Task: estimate the a learned potential, Reuss's bound at 300 K, on a structure that the potential relaxed and DFT didn't result for YTaB4 [#191].
Answer: MLIP-predicted bulk modulus (Reuss average) at 300 K 225.9 GPa

Task: estimate the a learned potential, Reuss's bound at 300 K, on a structure that the potential relaxed and DFT didn't result for C40 niobium disilicide.
Answer: MLIP-predicted bulk modulus (Reuss average) at 300 K 179.8 GPa
Experimentally, it has a bulk modulus of 191.5 GPa (single crystal, resonant ultrasound spectroscopy).

Task: estimate the a learned potential, Reuss's bound at 300 K, on a structure that the potential relaxed and DFT didn't result for Ti4Ge3Si [P21/m].
Answer: MLIP-predicted bulk modulus (Reuss average) at 300 K 130.3 GPa

Q: What does a learned potential, Reuss's bound at 300 K, on a structure that the potential relaxed and DFT didn't give for Ni3B (trinickel boride) [#62]?
A: The MLIP-predicted bulk modulus (Reuss average) at 300 K is 219.6 GPa.